Computed values

Crystal & Space group & Theory & Average volume per atom [Å³ per atom] & measured \\
\hline
C$_4$H$_{12}$Cu$_3$N$_{20}$ & No. 2 & r2SCAN+rVV10 & 10.3 & volume 11.03 Å³/atom (298 K, diffraction) \\